1. alpha-MoCl3: r2SCAN meta-GGA cell volume per atom 24.9 Å³/atom [expt.: volume 22.22 Å³/atom (diffraction)]
2. ordered Ac2Te2.5S0.5 (space group P21/m): r2SCAN+rVV10 cell volume per atom 35.7 Å³/atom
3. K3TaTe4 (space group P-421c): DFT (PBE) cell volume per atom 41.0 Å³/atom
4. Cs2InGaBr6 (space group Fm-3m): r2SCAN+rVV10 cell volume per atom 34.7 Å³/atom